Calculated properties

* Yb2MgMnCo4Ni (101) in Imma, no. 74: RPBE (remark: on (101), next to Co, Mn and Yb) barrier to splitting adsorbed N2 in RPBE 0.77 eV, energy of N2's fragments side by side in RPBE -1.70 eV
* LuAl23B48 (lutetium aluminum boride) in P-62m, no. 189: r2SCAN density 3.53 g/cm³, energy above competing phases 32 meV/atom, cohesive energy 5.41 eV/atom, states at Fermi level 0.11 per eV per atom
* Zn2Ti3Ta2O13 (zinc titanium tantalum oxide) in P-1, no. 2, (01-2) surface: r2SCAN (remark: perhaps lowered by a distortion) surface energy 1.1 J/m²
* GeSi in I-4m2, no. 119: r2SCAN shear modulus 62 GPa, Young's modulus 150 GPa
* Bi2Se3 in Pmmn: r²SCAN+rVV10 volume 30 Å³ per atom [lab value: Bi2Se3 (R-3m): volume = 28.38 Å³/atom (diffraction)]
* CaPb2O3 in Pnma: r²SCAN+rVV10 energy of formation -1.9 eV per atom
* CaCdHf2O6 (calcium cadmium hafnium oxide) in R3, no. 146: r2SCAN bulk modulus 176 GPa
* Sr5Bi3 intermetallic in P63/mcm, no. 193, (11-22) surface: r²SCAN+rVV10 work function 2.9 eV
* BaCuP (barium copper phosphide) in P213, no. 198: r²SCAN+rVV10 net moment 0.0 μB per atom
* MgZn2Te3 in Cc: HSEsol energy of formation -0.7 eV per atom
* Zn3Rh2SnO8 (zinc rhodium tin oxide) in C2/m, no. 12: r2SCAN calculated band gap 1.1 eV
* Zn3BeAl8O16 (zinc beryllium aluminum oxide) in P-4m2, no. 115: r2SCAN volume 9 Å³ per atom
* AgAuTeS3 in P21/m, no. 11: r2SCAN volume 23 Å³ per atom
* K3Sc4Te8 (potassium scandium telluride) in R-3m, no. 166, (0001) surface: r²SCAN+rVV10 work function 6.3 eV
* Ba2Ni2GeP in Cmc21, no. 36: r2SCAN shear modulus 29 GPa, Young's modulus 76 GPa
* Ti3Si (titanium silicide) in Pm-3m, no. 221, (100) surface: r2SCAN surface energy 1.9 J/m²
* Pb2Zr4N3 (lead zirconium nitride) in R-3m, no. 166: r²SCANh density 8.55 g/cm³, energy above competing phases 66 meV/atom
* Mn13Si3 (manganese silicide) in P4mm, no. 99: r2SCAN energy of formation -0.2 eV per atom
* α-Sr3(PO4)2 in R-3m: r2SCAN net moment 0.0 μB per atom
* NaBiSiO5 in Pnma, no. 62: r2SCAN bulk modulus 101 GPa
* K3HgInTeS3 in P21/c, no. 14: r2SCAN calculated band gap 2.0 eV
* diboron triselenide (B2Se3) in R32, no. 155: r2SCAN volume 32 Å³ per atom
* CuPd(NO3)4 in P21, no. 4: r²SCAN+U+rVV10 (remark: the magnetic order is undecided) net moment 0.1 μB per atom
* holmium tritelluride (HoTe3) in P21, no. 4: r²SCAN+D4 volume 34 Å³ per atom [lab value: HoTe3 (Cmcm): volume = 29.07 Å³/atom (300 K, diffraction)]
* Heusler Pd2MnAl (221): r2SCAN surface energy 1.6 J/m²
* In6AsP5 in P3m1, no. 156: r²SCAN+rVV10 volume 26 Å³ per atom
* Y7H2O7F5 in R3, no. 146: r2SCAN energy of formation -3.7 eV per atom
* Pt3Au2 in R-3m: r2SCAN net moment 0.0 μB per atom
* InSb3Se6 in P21/m: r²SCAN+rVV10 net moment 0.0 μB per atom
* ZnBe2O3 (zinc beryllium oxide) in Imm2, no. 44: r²SCAN+rVV10 energy of formation -2.5 eV per atom
* Cu2BeZrTe4 (copper beryllium zirconium telluride) in P-42m, no. 111: HSE06 calculated band gap 1.9 eV
* CaSb2Te4 in R-3m, no. 166: r²SCAN+rVV10 volume 33 Å³ per atom